DFT results

Q: What does PBE give for cubic NH₄Cl [P4̄3m, No. 215]?
A: The bulk modulus B is 22 GPa.
Measurements on NH4Cl (solid, Pm-3m) find a bulk modulus of 19.7 GPa.

Q: What does r2SCAN+rVV10 give for orthorhombic Hg₃Cs₂S₄ [Ibam, No. 72]?
A: The volume is 29.0 Å³/atom.
In the lab, it shows a volume of 29.19 Å³/atom (293 K, diffraction).

Q: What does vdW-DF-cx give for Bi12SiO20 [I23]?
A: The elastic stiffness c33 is 134 GPa, the elastic stiffness c44 is 27.8 GPa and the elastic stiffness c66 is 27.8 GPa.
When it is measured, the C44 is 24.7 GPa (cubic, single crystal, 298 K).

Q: What does BLYP give for schreibersite (Fe₃P)?
A: The Fe spin moment is 2.27 μB.
Experiment gives it an ordered moment of 1.84 μB (Fe3P type, for Fe, Fe(II) site, neutron diffraction).

Q: What does PBE0 give for half-Heusler MnPtSn [F-43m]?
A: The Mn spin moment is 4.37 μB.
Experimentally, MnPtSn (F-43m) has an ordered moment of 3.52 μB (cubic half-Heusler, for Mn, 2 K, powder neutron diffraction).

Task: estimate the r2SCANh result for L21 GaMnNi₂.
Answer: unit-cell edge length a 5.820 angstrom
Measurements on GaMnNi2 (Fm-3m) find a = 5.825 Å (cubic L2_1 Heusler austenite, powder, neutron diffraction).

Task: estimate the HSE06+D3 result for ceria (CeO2) [Fm-3m].
Answer: highest phonon frequency as q → 0 including the nonanalytic term 602 cm^-1 and ω_LO(Γ) 602 cm^-1
Measurements on it find a zone-centre LO phonon of 597 cm⁻¹ (fluorite).

Task: estimate the BLYP result for alpha-Bi2O2(SeO3) [Aem2].
Answer: volume 18.1 Å³/atom
Experiment gives it a volume of 15.91 Å³/atom (293 K, diffraction).

Task: estimate the PBE+D3 result for La3S4 [I-43d].
Answer: magnetic moment per atom 0.00 Bohr magnetons per atom

Task: estimate the optB88-vdW, Reuss's bound, as under hydrostatic pressure result for m-ZrO₂.
Answer: bulk modulus B 157 GPa
When it is measured, the bulk modulus is 159 GPa (powder, 298 K, synchrotron X-ray diffraction under hydrostatic pressure).

Q: What does revPBE give for chalcopyrite AlAgSe₂ [I4̄2d, No. 122]?
A: The unit-cell edge length a is 6.098 angstrom and the c-axis length is 11.181 angstrom.
Measurements on it find a = 5.96, c = 10.74 Å (chalcopyrite).

Q: What does BEEF-vdW give for inverse spinel Fe₂MgO₄ [Imma, No. 74]?
A: The volume is 10.8 Å³/atom.
In experiments on Fe2MgO4 (P4122), the volume is 9.98 Å³/atom (diffraction).

Task: estimate the revPBE result for monoclinic BaTe₄O₉ [C2/c, No. 15].
Answer: theoretical smallest valence-to-conduction band separation at the same k-point 3.16 eV

Q: What does AM05 give for C15 Rh₂Lu [Fd3̄m, No. 227]?
A: The unit-cell edge length a is 7.367 angstrom.
In experiments on it, a = 7.422 Å (diffraction).

Q: What does PBE give for AlTa₂C MAX phase [P6₃/mmc, No. 194]?
A: The bulk modulus B is 195 GPa.
In experiments on it, the bulk modulus is 251 GPa (MAX phase).

Task: estimate the rVV10 result for Cr₂Ca₃Si₃O₁₂ garnet.
Answer: volume 11.1 Å³/atom
Experimentally, it has a volume of 10.79 Å³/atom (diffraction).

Task: estimate the vdW-DF3-opt2 result for rhombohedral As.
Answer: theoretical E_gap 0.00 eV
In experiments on As (amorphous), the band gap is 1.18 eV (300 K).

Task: estimate the vdW-DF3-opt2 result for B2 AlNi [Pm3̄m, No. 221].
Answer: effective isotropic shear modulus μ 74.2 GPa, E_iso 194 GPa, polycrystalline Poisson's ratio ν 0.306, elastic stiffness c11 216 GPa, elastic stiffness c12 142 GPa and elastic stiffness c13 142 GPa
Measurements on AlNi (Pm-3m) find a shear modulus of 70 GPa (single crystal, aggregate average of measured single-crystal constants), a Young's modulus of 184 GPa (single crystal, aggregate average of measured single-crystal constants), a Poisson's ratio of 0.31 (single crystal, aggregate average of measured single-crystal constants), a C11 of 204.6 GPa (single crystal) and a C12 of 143.2 GPa (single crystal).

Task: estimate the r2SCAN+D3 result for forsterite (Mg2SiO4) [Pnma].
Answer: bulk modulus B 136 GPa
When it is measured, the bulk modulus is 129.5 GPa (forsterite (olivine), single crystal, 298 K, adiabatic).

Q: What does PBE0 give for orthoferrite FeSmO₃ (remark: 4f levels left out)?
A: The theoretical smallest valence-to-conduction band separation at the same k-point is 4.38 eV.
In experiments on it, the optical gap is 2.06 eV.

Task: estimate the r2SCAN+D4 result for 2H-WSe₂ [P6₃/mmc, No. 194].
Answer: highest phonon frequency as q → 0 including the nonanalytic term 310 cm^-1

Q: What does r2SCAN give for hexagonal Al₃Ni₂Ce [P6/mmm, No. 191]?
A: The volume is 16.2 Å³/atom.

Q: What does PBE+U give for hexagonal Fe₂Se₃O₉ [P6₃/m, No. 176]?
A: The Fe spin moment is 3.85 μB.

Q: What does r2SCAN+D3 give for orthorhombic ZnEu₂BaO₅ [Pnma, No. 62]?
A: The magnetic moment per atom is 1.33 Bohr magnetons per atom.

Task: estimate the HSE06+D3 result for triclinic Fe₂B₂O₅ [P1̄, No. 2] (remark: D3 may have made this false).
Answer: volume 9.9 Å³/atom

Q: What does revPBE give for orthorhombic Cs₂SO₄?
A: The theoretical E_gap is 4.77 eV.

Task: estimate the vdW-DF2 result for orthorhombic Th₂S₃ [Pnma, No. 62].
Answer: E_form -2.10 eV per atom
Measurements on it find a formation enthalpy of -1082.7 kJ/mol (298 K).

Q: What does HSE06+D3 give for orthorhombic FeGdO₃ [Pnma, No. 62]?
A: The E_form is -2.78 eV per atom.
Experiment gives it a formation enthalpy of -1370 kJ/mol, or -2.83 eV/atom (compiled experimental thermochemistry).

Task: estimate the HSEsol result for orthorhombic MnTbO₃ (remark: without LO-TO splitting).
Answer: maximum zone-center phonon frequency (no LO-TO splitting) 695 cm^-1
Experiment gives MnTbO3 (Pnma) a highest zone-centre phonon of 644.4 cm⁻¹ (orthorhombic perovskite, single crystal, 300 K, far-infrared reflectivity).

Task: estimate the rVV10 result for h-MnLuO₃ [P6₃cm, No. 185].
Answer: effective isotropic shear modulus μ 73.1 GPa, E_iso 191 GPa, polycrystalline Poisson's ratio ν 0.306, elastic stiffness c11 222 GPa, elastic stiffness c12 113 GPa and elastic stiffness c13 126 GPa

Q: What does PBE give for Ba4B11O20F [Cmc21]?
A: The unit-cell edge length a is 19.071 angstrom, the unit cell dimension b is 10.870 angstrom and the c-axis length is 8.745 angstrom.
Experimentally, it has a = 18.811, b = 10.715, c = 8.603 Å (296 K, diffraction, on the paper's own axes).

Task: estimate the revPBE result for L12 Cu₃Pd [Pm3̄m, No. 221].
Answer: volume 13.2 Å³/atom
As measured, Cu3Pd (Pm-3m) has a volume of 12.56 Å³/atom (diffraction).